DFT results

With GGA-PBE, we obtain for the (11$\bar{2}$0) facet of BBeTi in P$\bar{6}$m2, No. 187 (4.9 Å thick) a work function Φ of 4.3 eV. With r2SCAN+D3(BJ), we obtain for the (100) facet of AuSi$_3$Sr in I4mm, No. 107 (6.6 Å thick) a work function Φ of 4.0 eV. With GGA-PBE, we obtain for the (001) facet of Cr$_2$Si$_6$W in C222, No. 21 (19.2 Å thick) (remark: doubtful) a work function Φ of 4.2 eV. Measurements on C (graphene, P63/mmc) find a work function of 4.34 eV (monolayer, film). Calculations on an atomically thin sheet of hexagonal graphite (carbon) (3L) with rVV10 yield a work function Φ of 4.3 eV. With GGA-PBE, we obtain for the (10$\bar{1}$0) facet of GeMo in P6/mmm, No. 191 (15.6 Å thick) a work function Φ of 4.2 eV. With GGA-PBE, we obtain for the (11$\bar{2}$0) facet of Nb$_2$C (diniobium carbide) in P$\bar{3}$m1, No. 164 (6.3 Å thick) a work function Φ of 3.3 eV. With LDA, we obtain for the (100) facet of Ge$_2$NiPd$_2$Ru in P4/nmm, No. 129 (3.6 Å thick) a work function Φ of 5.0 eV. Calculations on the (100) facet of As$_2$LaPd$_2$ in I4/mmm, No. 139 (6.5 Å thick) with GGA-PBE yield a work function Φ of 3.9 eV. With GGA-PBE, we obtain for the (10-10) surface of WCu5 in P6322 (3.9 Å film) a work function Φ of 4.1 eV. Experimentally, Ag (phase not stated) has a work function of 4.26 eV (relatively uncertain, photoemission). Calculations on the (10$\bar{1}$1) facet of Ag (silver) in R$\bar{3}$m, No. 166 (12.3 Å thick) with LDA yield a work function Φ of 4.9 eV. With vdW-DF-cx, we obtain for the (001) facet of Co$_2$PtSi$_6$ in Immm, No. 71 (11.5 Å thick) a work function Φ of 4.8 eV. Calculations on the (100) surface of HfTa4C5 in C2/m (13.7 Å film) with GGA-PBEsol yield a work function Φ of 4.5 eV. As measured, TaAl3 (phase not stated) has a work function of 3 eV (1500 K, approximate). Calculations on the (100) facet of D022 tantalum trialuminide (3.9 Å thick) with RPBE yield a work function Φ of 4.2 eV. With PW91, we obtain for the (11$\bar{2}$0) facet of MoN$_2$Nb in P$\bar{6}$m2, No. 187 (4.4 Å thick) a work function Φ of 3.7 eV. Calculations on the (001) surface of TiCu2 in Cmcm (10.9 Å film) with LDA yield a work function Φ of 4.8 eV. With GGA-PBE, we obtain for a (110) thin film of RuAl (ruthenium aluminide) (~12 Å thick, outermost Al replaced by Mg) a work function Φ of 3.9 eV.